Q: What does AM05 give for Mo2WB6 in R-3m?
A: The volume is 8.6 Å³/atom.

Task: estimate the GW (G₀W₀@PBE) result for FeMn in Pm-3m.
Answer: density of states within about 0.2 eV of the Fermi level 1.071 states/eV per atom and spin polarisation near the Fermi level 62.92 %

Q: What does DFT-PBEsol give for Cu4ZrS4 in I-42m?
A: The energy of formation is -0.62 eV/atom.

Q: What does GAM give for potassium nitrite in C2?
A: The volume is 18.7 Å³/atom.
Experimentally, KNO2 (Cm) has a volume of 18.41 Å³/atom (diffraction).

Q: What does DFT-PBEsol give for Sr2HfSe4 in I4/mmm?
A: The energy of formation is -1.61 eV/atom.

Q: What does DFT-PBEsol give for Al6N2P3As in P3m1?
A: The energy of formation is -0.54 eV/atom.

Q: What does PBEsol+DMFT give for RuPtCuAl in Pmmm?
A: The computed band gap is 0.00 eV.

Task: estimate the HISS+SOC result for Cd2SeTe in P3m1.
Answer: computed band gap 1.01 eV

Task: estimate the DFT-PBEsol result for CaWSe2O2 in I41.
Answer: highest zone-centre vibration of the computed cell 847.2 cm⁻¹

Task: estimate the DFT-r2SCAN result for Au2AgZn in P4mm.
Answer: volume 16.5 Å³/atom

Task: estimate the DFT-PBEsol result for Cs2RbKF4 in P2/m.
Answer: energy of formation -2.66 eV/atom

Task: estimate the SevenNet-l3i5 (machine-learned potential) result for NiPtCuAl in Pmmm (on the lattice of AgPtCuAl).
Answer: lowest optical phonon at the zone centre (negative if imaginary) 31.76 cm⁻¹